DFT results

Task: estimate the DFT (r2SCAN) result for Na6O2ClBr in Cmmm.
Answer: D_calc 2.604 g/cm3, average distance from each atom to its closest neighbor 2.423 Å, lattice parameter a 8.994 Å, lattice parameter b 9.007 Å, unit-cell parameter c 4.492 Å and mean Na-site bond distance (CN = 2) 2.250 Å

Task: estimate the hybrid DFT (HSE06) result for Al8P5As3 in Pm.
Answer: V/N 21.4 Å3/atom

Task: estimate the HISS result for HfPdAuAl in F-43m (remark: without LO-TO splitting).
Answer: highest phonon wavenumber at q = 0 (without LO–TO splitting) 221 cm⁻¹

Q: What does TASK give for C3I3N3 in R-3c, no. 167?
A: The calculated lowest direct band-gap energy E_dir is 3.595 eV.

Q: What does DFT (r2SCAN) give for Tl2NbBr2I4 in I4/mmm, no. 139?
A: The D_calc is 5.869 g/cm3, the average distance from each atom to its closest neighbor is 2.929 Å, the lattice parameter a is 8.422 Å, the unit-cell parameter c is 9.327 Å and the mean Tl-site bond distance (CN = 12) is 3.928 Å.

Task: estimate the vdW-DF-C09 result for intermetallic Ba2Rh2Zn in R-3m, no. 166 (+0.8% biaxial strain in the (10-10) plane).
Answer: calculated electronic band gap 0.00 eV

Q: What does DFT (r2SCAN) give for Cs3ErV2O8 (cesium erbium vanadium oxide) in P-3m1, no. 164?
A: The net spin moment is 0.21 μB per atom.

Task: estimate the r2SCAN+D3(BJ) result for In2GaTe2S in P4mm, no. 99.
Answer: calculated electronic band gap 0.00 eV

Task: estimate the DFT-PBEsol result for scrutinyite-type SnO2 (remark: doubtful).
Answer: directional harmonic mean hole mass ⟨1/mh*⟩⁻¹ 2.208 m_0

Task: estimate the rev-vdW-DF2 result for Hf2WS4Se2 in Cm, no. 8.
Answer: D_calc 7.245 g/cm3, average distance from each atom to its closest neighbor 2.509 Å, lattice parameter a 18.23 Å, lattice parameter b 3.488 Å, unit-cell parameter c 5.962 Å and β (conventional cell) 90.25 deg

Q: What does DFT (r2SCAN) give for Y9Al3SO2 in P-3m1?
A: The lattice parameter a is 6.859 Å, the unit-cell parameter c is 8.403 Å, the D_calc is 4.584 g/cm3, the average distance from each atom to its closest neighbor is 2.590 Å, the shortest bond length from Al to its first coordination sphere is 3.408 Å and the first-shell Al bond distance (max.) is 3.456 Å.

Q: What does PBEsol+DMFT give for La2Cu2O5 (lanthanum copper oxide) in Pbam, no. 55 (-1.2% biaxial strain in the (001) plane)?
A: The largest long-lived d-shell local moment in the paramagnetic state is 0.775 μ_B and the largest unscreened (instantaneous) d-shell local moment is 0.920 μ_B.

Task: estimate the MACE-MPA-0 (machine-learned potential) result for intermetallic RuAgCu2 in P2/m, no. 10.
Answer: G_VRH 53.93 GPa, Young's modulus E in the Hill approximation 144.3 GPa, Hill-averaged Poisson ratio 0.338, polycrystalline longitudinal sound velocity 4.724 km/s, speed of sound (shear waves, polycrystal) 2.338 km/s and elastic Debye temperature θD 323.1 K

Task: estimate the r2SCAN+rVV10 result for C3H6CrN2O6 in P2_1/m, no. 11 (at 0.5 GPa) (remark: without LO-TO splitting).
Answer: highest phonon wavenumber at q = 0 (without LO–TO splitting) 3637 cm⁻¹

Experimentally, CaSi2O5 (C2/c) has a volume of 10.00 Å³/atom (diffraction).
Task: estimate the DFT-PBEsol result for titanite-type CaSi2O5.
Answer: V/N 10.1 Å3/atom

Q: What does RPA@r2SCAN give for LaYP2 (lanthanum yttrium phosphide) in R-3m, no. 166?
A: The heat of formation is -1.77 eV atom⁻¹.

Task: estimate the hybrid DFT (HSE06) result for AgHS in Pmc2_1, no. 26.
Answer: effective mass of electrons 0.34 m_0

Task: estimate the DFT-PBEsol result for ZnN2O6 in Pa-3 (-2.4% uniaxial strain along [110]).
Answer: D_calc 3.012 g/cm3, average distance from each atom to its closest neighbor 1.351 Å, shortest bond length from O to its first coordination sphere 1.256 Å, first-shell O bond distance (max.) 1.260 Å and average transverse strain 0.824 %

Q: What does rVV10 give for Sr3In2O4Te2 in R-3m, no. 166 (at 1.5 GPa)?
A: The mean density of states in a window of roughly ±0.4 eV centred on EF is 0.277 states/eV per atom.

Task: estimate the HSEsol result for Lu2Co3NiSi4 in C222.
Answer: calculated electronic band gap 0.00 eV

Task: estimate the GW (G0W0@r2SCAN) result for C4H12I4N2 in P-1.
Answer: calculated lowest direct band-gap energy E_dir 3.945 eV

Q: What does DFT (r2SCAN) give for Bi3SbS3 in P2_1/m, no. 11 (+1% biaxial strain in the (100) plane)?
A: The effective mass of electrons is 0.17 m_0.

Task: estimate the DFT (r2SCAN) result for Sr2ZrRuO6 (strontium zirconium ruthenium oxide) in Fm-3m, no. 225.
Answer: mean density of states in a window of roughly ±0.2 eV centred on EF 0.250 states/eV per atom, spin polarization around the Fermi energy -100 % and highest spin moment of any atom 1.265 μ_B

Task: estimate the SevenNet-0 (machine-learned potential) result for Ta6WSi in Pm-3.
Answer: heat of formation -0.21 eV atom⁻¹